1. Sn₃Rh₄Fe₂Ti₂Li in I4/mmm, No. 139: r2SCAN meta-GGA calculated band gap 0.00 eV
2. Ru₂LaAs₂ in I4/mmm, No. 139: r2SCAN meta-GGA calculated band gap 0.00 eV [experiment: band gap = 0 eV (a metal, no gap)]
3. Mn₂AsTe in P6̄m2, No. 187: r2SCAN meta-GGA calculated band gap 0.00 eV
4. Sn₃Ge in P4̄m2, No. 115: r2SCAN meta-GGA calculated band gap 0.00 eV
5. Sc₃B₄ in Immm, No. 71: r2SCAN meta-GGA calculated band gap 0.00 eV
6. cubic Y2O3 in Ia-3: DD-RSH-CAM with spin-orbit coupling calculated band gap 7.05 eV [experiment: band gap = 5.6 eV (cubic)]
7. SiTeO5 in C2: r2SCAN+rVV10 calculated band gap 2.16 eV
8. MgSi₅ in P3̄m1, No. 164: r2SCAN meta-GGA calculated band gap 0.00 eV